{"compound": "SnSe grown at 570 °C (anion share 1) with Na at a doping level of 10^19.3 cm⁻³", "method": "VASP (PBEsol with hybrid band edges)", "remark": "in holes, at the solubility limit", "log10 of the doping limit per cm³": 20.21}
{"compound": "HfO2: the (−111) surface of monoclinic HfO2 with 5 F and 1 H added, and 2 O removed, structure 114c12", "method": "Our DFT code (PBEsol)", "energy from the start [eV]": -1.40}
{"compound": "Pd-Bi compound PdBi₂", "space_group": "Fm-3m, No. 225", "experiment": "PdBi2 (I4/mmm): volume 24.46 Å³/atom (diffraction)", "method": "r2SCAN+rVV10", "volume [Å³/atom]": 25.9}
{"compound": "rock-salt SrO", "space_group": "Fm-3m", "method": "DFT-r2SCAN", "mean surface energy of the equilibrium shape [J/m²]": 0.62, "flatness of the equilibrium shape": 1, "elongation of the equilibrium shape": 1, "formation energy of a 5 nm particle [eV per atom]": -2.876}
{"compound": "Si: silicon with 2 Na and 1 H added, and 1 Si removed, in charge state −1, structure cd41a6", "method": "Our DFT code (PBEsol)", "energy from the start [eV]": 0.24}
{"compound": "AgAlSeS", "space_group": "I212121", "method": "r2SCAN+D4", "volume [Å³/atom]": 22.5}
{"compound": "Lu-Ru compound LuRu₂", "space_group": "Fd-3m, No. 227", "system": "(111) facet", "method": "RPBE", "remark": "on (111), nearest to Ru", "barrier to splitting gaseous N2 in RPBE [eV]": 0.31, "barrier to splitting adsorbed N2 in RPBE [eV]": 1.28, "transition-state energy for splitting N2 in RPBE [eV]": 0.31, "energy of N2's fragments side by side in RPBE [eV]": -0.35}
{"compound": "radium strontium nickel silicide (RaSrNi₂Si₂)", "space_group": "Pmc2₁, No. 26", "method": "DFT-r2SCAN", "volume [Å³/atom]": 24.1}
{"compound": "calcium lanthanum tantalum nitride (CaLaTa₂N₄)", "space_group": "P2/m, No. 10", "method": "DFT-PBE", "density [g/cm³]": 9.58, "energy above competing phases [meV/atom]": 87, "cohesive energy [eV/atom]": 6.63, "states at Fermi level [per eV per atom]": 0.34}
{"compound": "tungsten mercury carbide (W₁₂HgC₁₁)", "space_group": "P-6m2, No. 187", "system": "(0001) facet, alternate slab termination", "method": "DFT-r2SCAN", "work function [eV]": 4.65}
{"compound": "AcIr2As", "space_group": "P6222", "method": "DFT-r2SCAN", "formation energy [eV/atom]": -0.81}
{"compound": "Ru: the Ru(0001) surface with 1 C and 3 O added, structure 670a8a", "method": "Our DFT code (PBEsol)", "energy from the start [eV]": -0.55}